* GaRh₃CaGe (space group P6̄m2): r2SCAN a 5.653 Å, c 3.707 Å, ρ_calc 7.951 g/cm^3, mean nearest-neighbour distance 2.599 Å
* Al5P3Sb2 (space group I-4m2): r2SCAN a 4.067 Å, c 28.75 Å, ρ_calc 3.292 g/cm^3, mean nearest-neighbour distance 2.454 Å
* Zn₂Cd₆SSe₇ (space group P3m1): HSE06 a 4.238 Å, c 27.85 Å, ρ_calc 5.329 g/cm^3, mean nearest-neighbour distance 2.567 Å, minimum first-shell coordination distance d_min of Cd 2.543 Å, longest Cd–neighbour distance in the first coordination sphere 2.665 Å
* In₂BaTeSe₃ (space group C2), (100) in-plane biaxial strain of -2%: r2SCAN a 6.895 Å, b 11.49 Å, c 6.510 Å, ρ_calc 5.305 g/cm^3, mean nearest-neighbour distance 2.746 Å, minimum first-shell coordination distance d_min of Ba 3.362 Å
* Na (space group Im-3m), -0.75% biaxial strain in the (111) plane: r2SCAN a 4.213 Å, mean nearest-neighbour distance 3.637 Å, minimum first-shell coordination distance d_min of Na 3.637 Å; vs measured: unstrained Na (bcc, Im-3m): a = 4.291 Å (293 K)
* AlInN₂ (space group P4̄m2), 6 GPa: PBEsol a 3.257 Å, c 4.644 Å, ρ_calc 5.723 g/cm^3, mean nearest-neighbour distance 1.952 Å, minimum first-shell coordination distance d_min of In 2.113 Å, longest In–neighbour distance in the first coordination sphere 2.113 Å
* SbNS₂Cl₆ (space group Immm): HSE06+D3 a 7.162 Å, b 8.041 Å, c 9.489 Å, ρ_calc 2.507 g/cm^3, mean nearest-neighbour distance 2.106 Å, minimum first-shell coordination distance d_min of S 1.475 Å; vs measured: a = 7.07, b = 7.976, c = 9.299 Å (diffraction, on the paper's own axes)
* Se (space group C2/m): r²SCAN+D3(BJ) a 11.37 Å, b 8.040 Å, c 5.605 Å, ρ_calc 4.522 g/cm^3, mean nearest-neighbour distance 2.159 Å, conventional unit-cell parameter β 115.1 degrees; vs measured: Se (phase not stated): density = 4.79 g/cm³ (at STP)
* Bi₂Cs₂O₅ (space group P1), uniaxially strained by -2.25% along [100]: PBEsol a 5.758 Å, b 6.713 Å, c 6.968 Å, ρ_calc 6.066 g/cm^3, mean nearest-neighbour distance 2.274 Å, minimum first-shell coordination distance d_min of Cs 2.879 Å
* Be₂MgN₂ (space group P3̄m1): r2SCAN a 2.940 Å, c 5.059 Å, ρ_calc 3.084 g/cm^3, mean nearest-neighbour distance 1.851 Å; vs measured: a = 2.955, c = 5.088 Å (diffraction)
* Zr₄O (space group Pm3̄m): r2SCAN a 4.550 Å, ρ_calc 6.716 g/cm^3, mean nearest-neighbour distance 2.463 Å
* Ga₄Ti₂Lu (space group I4/mmm), uniaxially strained by +2.4% along [001]: r2SCAN a 6.608 Å, c 5.572 Å, ρ_calc 7.502 g/cm^3, mean nearest-neighbour distance 2.679 Å, minimum first-shell coordination distance d_min of Ga 2.595 Å, longest Ga–neighbour distance in the first coordination sphere 2.961 Å; vs measured: unstrained Ga4Ti2Lu (YbMo2Al4 type, I4/mmm): a = 6.662, c = 5.484 Å